When an Ag1 Cu2 Ni1(100) slab in I4/mmm, no. 139 (t_film = 3.7 Å) is calculated with LDA (remark: doubtful: it includes the strain energy of another functional's geometry), the surface energy is 1.78 J/m2.
We ran evGW0@r2SCAN on Ge substituting for Al in LiAlSe2 in I-42d (10% Ge) and found that its computed widest gap near the Fermi level is 2.054 eV and its computed gap between filled and empty levels is 1.479 eV. Measurements on undoped LiAlSe2 (Pna21) find a band gap of 3.6 eV (powder, optical band gap).
We ran BEEF-vdW on a neutral Bi vacancy (VBi) in As1 Bi1 Rh2 in P21/c, no. 14 (simulation box of 32 atoms) and found that its density of states within about 0.4 eV of the Fermi level is 0.561 states/eV per atom.
When a neutral Pd vacancy (VPd) (next to 1 Al, 7 Au and 5 Pd) in Al1 Au5 Pd6 in Immm, no. 71 (24-site supercell, all Δμ = 0 relative to the elemental phases) is calculated with GGA-PBEsol (remark: doubtful: it relaxed to a cell whose proportions differ from the given one's by over 8%), the formation energy is 1.13 eV.